Calculated properties

According to r²SCAN+DMFT at 600 K with a fixed double counting, CaFe4Al8 (space group I4/mmm) has a resistivity's change with a tenth of the assumed scattering rate of 33 % and a paramagnet's electronic thermal conductivity at 600 K by DMFT of 16.8 W/(m K).
At the HSE06 level, theta-Al2O3 (space group C2/m) (temperature: 300) shows a lattice thermal conductivity in its best direction at 300 K by the Boltzmann equation in HSE06 of 48.72 W/(m K), a mean lattice thermal conductivity with one isotope of each element at 300 K by the Boltzmann equation in HSE06 of 36.95 W/(m K), a share of the heat-carrying phonons' scattering that is by four-phonon collisions at 300 K by the Boltzmann equation in HSE06 of 3.4 %, a free path beyond which half of the heat is carried at 300 K by the Boltzmann equation in HSE06 of 51.2 nm, a lattice thermal conductivity along a at 300 K by the Boltzmann equation in HSE06 of 27.49 W/(m K) and a lattice thermal conductivity along b at 300 K by the Boltzmann equation in HSE06 of 48.72 W/(m K). Measurements on Al2O3 (corundum, R-3c) find a thermal conductivity of 0.3 W/(cm K) (in the basal plane, 298 K).
According to r2SCAN, a (21-31)-oriented Bi6SeO12 surface (space group R-3) has a surface energy of 0.39 J/m2.
According to r2SCAN, A-site-ordered perovskite TmCu3Mn4O12 (remark: 4f moments left out) has a net moment of 0.50 μB/atom.
According to strained cells' levels (r²SCAN, without spin-orbit coupling), CuMg2GaSe4 (space group I-42m) has a holes' deformation potential of 0.8 eV.
At the r2SCAN level, AgPbSbS3 (space group P21/c) shows a net moment of 0.00 μB/atom.
According to Boltzmann equation in r²SCAN, GaAl2P3 (space group Cc) has a ratio of the best direction's lattice thermal conductivity to the worst's at 300 K by the Boltzmann equation in r2SCAN of 1.13, a lattice thermal conductivity in its worst direction at 300 K by the Boltzmann equation in r2SCAN of 35.41 W/(m K), a mean width of the phonons, as a share of their frequency, at 300 K by the Boltzmann equation in r2SCAN of 0.40 % and a mean lattice thermal conductivity in r2SCAN at 300 K of 37.9 W/(m K).
At the r2SCAN level, NaSmSe2 (space group R-3m) shows a lattice thermal conductivity in its best direction at 300 K by the Boltzmann equation in r2SCAN of 4.10 W/(m K).
According to r2SCAN, Sc2GeS (space group R-3m) has a free path beyond which half of the heat is carried at 300 K by the Boltzmann equation in r2SCAN of 25.8 nm and a share of the heat-carrying phonons' scattering that is by four-phonon collisions at 300 K by the Boltzmann equation in r2SCAN of 10.3 %.
According to r²SCAN+U+rVV10, MnFe2Cl8 (space group C2/m) has an energy of formation of -1.17 eV/atom.
At the r2SCAN level, KCu2NbSe4 (space group Ama2) shows a volume of 26.2 Å³/atom. As measured, KCu2NbSe4 (Ama2) has a volume of 25.42 Å³/atom (diffraction).
According to HSE06, Sc2MoO6 (space group P321) (temperature: 300) has a lattice thermal conductivity along c at 300 K by the Boltzmann equation in HSE06 of 2.76 W/(m K).
According to at 0 K, r²SCAN+rVV10, Au2(SeO3)2(SeO4) (space group Cmc21) has a largest clamped Pockels coefficient r of 1.84 pm/V, a largest clamped n³r of 11.5 pm/V and a clamped n³r over the permittivity along the field in the best direction of 2.66 pm/V.
At the r2SCAN level, a (211)-oriented MgMnTiS4 surface (space group Imma) shows a surface energy of 0.56 J/m2.
According to r²SCAN+rVV10, with independent particles, Ho2AlS (space group R-3m) has a film's extinction coefficient k at 365 nm of 1.96 and a film's refractive index n at 365 nm of 1.96.
At the r2SCAN level, CuHg2Se3 (space group Imm2) shows a density of 7.51 g/cm³, an energy above competing phases of 36 meV/atom, a cohesive energy of 2.27 eV/atom and a states at Fermi level of 0.49 per eV per atom.
According to r2SCAN, a (021)-oriented Cu2SiSe3 surface (space group Cc) (remark: may be polar) has a surface energy of 0.42 J/m2.
According to r2SCAN, the (211) surface of NiZnAl4 (space group I4/mcm) (no spin) has a work function of 4.28 eV.
According to HSE06, Sr3Ga2O6 (space group R-3c) has a calculated band gap of 4.57 eV.
According to r²SCAN+rVV10, a (100)-oriented Ge2TeS surface (space group P21/m) (remark: perhaps lowered by a distortion) has a surface energy of 0.33 J/m2.
At the r2SCAN level, ScRu2Al (space group P4/mmm) shows an energy of formation of -0.63 eV/atom.
According to r2SCAN, a (10-11)-oriented heazlewoodite-type Ni3Se2 surface (NSP calculation) has a work function of 4.59 eV.
At the r2SCAN level, K4IrO4 (space group C2/m) shows a density of 4.02 g/cm³, an energy above competing phases of -93 meV/atom and a cohesive energy of 3.83 eV/atom.
At the Boltzmann equation in PET-MAD, on a structure that the potential relaxed and DFT didn't level, K2SrCdSb2 (space group Pmc21) (temperature: 300) shows a share of the lattice thermal conductivity that is tunnelling between modes at 300 K by the Boltzmann equation in a learned potential of 16.90 %, a share of the heat-carrying phonons' scattering that is by four-phonon collisions at 300 K by the Boltzmann equation in a learned potential of 8.5 %, a free path beyond which half of the heat is carried at 300 K by the Boltzmann equation in a learned potential of 11.1 nm, a lattice thermal conductivity along a at 300 K by the Boltzmann equation in a learned potential of 1.02 W/(m K), a lattice thermal conductivity along b at 300 K by the Boltzmann equation in a learned potential of 0.56 W/(m K) and a lattice thermal conductivity along c at 300 K by the Boltzmann equation in a learned potential of 0.79 W/(m K).
According to r2SCAN, a (20-3)-oriented Sr3Mg7Ga4 surface (space group C2/m) has a surface energy of 0.76 J/m2.
According to r²SCAN, from the Fermi surface, ScZrPt6 (space group P4/mmm) has a mean plasma frequency of 3.49 eV.
At the Boltzmann equation in r²SCAN, with Ga's mass set to 204 level, Pr3GaSe2 (space group Immm) (temperature: 300, mass of: Ga, mass: 204.0) shows a mean width of the phonons, as a share of their frequency, at 300 K by the Boltzmann equation in r2SCAN, with one element's mass changed of 0.54 %, a share of the lattice thermal conductivity that is tunnelling between modes at 300 K by the Boltzmann equation in r2SCAN, with one element's mass changed of 0.58 %, a share of the heat-carrying phonons' scattering that is by four-phonon collisions at 300 K by the Boltzmann equation in r2SCAN, with one element's mass changed of 9.5 % and a free path beyond which half of the heat is carried at 300 K by the Boltzmann equation in r2SCAN, with one element's mass changed of 58.6 nm.
According to r²SCAN+rVV10, Reuss's bound at 300 K, PaSc (space group P-6m2) has a Reuss bulk modulus at 300 K by r2SCAN of 71.2 GPa.
At the r²SCAN, from the optical spectrum level, ThBiSb (space group P4/nmm) shows a plasma energy of the free electrons of 4.76 eV.
According to r2SCAN, a (210)-oriented TaMn3 surface (space group Fm-3m) has a work function of 3.94 eV.
According to r²SCAN+U, Ba2ZnSi2O7 (space group P-421m) has a density of 4.62 g/cm³. Experiment gives Ba2ZnSi2O7 (C2/c) a density of 4.75 g/cm³ (Eu-doped).
At the anisotropic Eliashberg theory in r²SCAN level, V4SiC2 (space group Cmcm) shows a superconducting temperature by anisotropic Eliashberg theory in r2SCAN, with any correction for spin-orbit coupling of 0.3 K.